Computed values

When YLuCuO2 (space group I4mm) is calculated with r²SCAN (remark: without LO-TO splitting), the highest-frequency Γ mode without LO–TO splitting is 557 cm⁻¹. When fluorite-type barium bromide is calculated with revPBE0 (remark: without LO-TO splitting), the highest-frequency Γ mode without LO–TO splitting is 97 cm⁻¹. When BaSr3AsGe3 (space group Pmm2) is calculated with PBEsol (remark: without LO-TO splitting), the highest-frequency Γ mode without LO–TO splitting is 188 cm⁻¹. When Ba2Sr2AsSbI2 (space group P2/m) (cell parameters taken from Ba2Sr2AsSbBr2) is calculated with PBEsol (remark: without LO-TO splitting), the highest-frequency Γ mode without LO–TO splitting is 153 cm⁻¹. Experiment gives KAsF6 (R-3) a highest zone-centre phonon of 703 cm⁻¹ (powder, infrared absorption). When potassium hexafluoroarsenate (KAsF6) (space group R-3) is calculated with PBEsol (remark: without LO-TO splitting), the highest-frequency Γ mode without LO–TO splitting is 654 cm⁻¹. When Ti2NbSi2 (space group P4/mbm) is calculated with r²SCAN (remark: without LO-TO splitting), the highest-frequency Γ mode without LO–TO splitting is 463 cm⁻¹. When CdHfN2 (space group R-3m) is calculated with SevenNet-l3i5 (machine-learned potential) (remark: without LO-TO splitting), the highest-frequency Γ mode without LO–TO splitting is 593 cm⁻¹. We ran r²SCAN on Sr2CdBi2 (space group Cmc21) (remark: without LO-TO splitting) and found that its highest-frequency Γ mode without LO–TO splitting is 144 cm⁻¹. We ran PBEsol on LaAlSn (space group P-6m2) (remark: without LO-TO splitting) and found that its highest-frequency Γ mode without LO–TO splitting is 311 cm⁻¹. When Ti2Sn (space group P6_3/mmc) (-3% biaxial strain parallel to (0001)) is calculated with HSE06 (remark: without LO-TO splitting), the highest-frequency Γ mode without LO–TO splitting is 315 cm⁻¹. We ran GFN1-xTB (tight binding) on Al4GaP4As (space group Imm2) (remark: without LO-TO splitting) and found that its highest-frequency Γ mode without LO–TO splitting is 413 cm⁻¹. We ran r²SCAN on Ga5AlSb6 (space group P3m1) (remark: without LO-TO splitting) and found that its highest-frequency Γ mode without LO–TO splitting is 326 cm⁻¹. When MgCd3Te4 (space group P-43m) is calculated with PBEsol (remark: without LO-TO splitting), the highest-frequency Γ mode without LO–TO splitting is 245 cm⁻¹. In experiments on unstrained PbS (Fm-3m), the highest zone-centre phonon is 65 cm⁻¹ (at 300 K). When rock-salt lead sulfide (under +1.5% shear between [110] and [001]) is calculated with r2SCAN+rVV10 (remark: without LO-TO splitting), the highest-frequency Γ mode without LO–TO splitting is 67 cm⁻¹. When SnGeBi2Se5 (space group R3m) is calculated with LDA (remark: without LO-TO splitting), the highest-frequency Γ mode without LO–TO splitting is 200 cm⁻¹. When IO2F (space group Cc) (+3% biaxial strain in the (010) plane, other dimensions held) is calculated with HSE06+D3(BJ) (remark: doubtful: it relaxed to a cell whose proportions differ from the given one's by over 8%; without LO-TO splitting), the highest-frequency Γ mode without LO–TO splitting is 923 cm⁻¹.